* rhombohedral Bi2Se3 (R-3m), sheet, 2 layers: DFT-r2SCAN conduction band minimum below the vacuum level 5.03 eV
* MgSiAs2 (010) (Pna2_1), d_slab = 8.4 Å: DFT-PBE conduction band minimum below the vacuum level 4.02 eV
* cubic diamond (C), (110)-oriented surface, slab thickness 10.1 Å, H-passivated: HSE06@PBE conduction band minimum below the vacuum level 0.80 eV
* monoclinic Ga2O3 (100), d_slab = 17.9 Å: PW91 conduction band minimum below the vacuum level 4.81 eV; vs expt.: electron affinity = 4 eV (single crystal, (100) face, photoemission spectroscopy)
* SnSiO4 (Cmmm), (010) surface, 16.3 Å film: DFT-PBEsol conduction band minimum below the vacuum level 5.88 eV
* TiSiO4 (010) (Pmn2_1), d_slab = 9.0 Å: DFT-r2SCAN conduction band minimum below the vacuum level 4.70 eV
* In2GaP3 (100) (Imm2), d_slab = 4.0 Å: DFT-PBEsol conduction band minimum below the vacuum level 3.70 eV
* NaMgF3 (100) (Pnma), d_slab = 8.2 Å: DFT-PBE conduction band minimum below the vacuum level 1.90 eV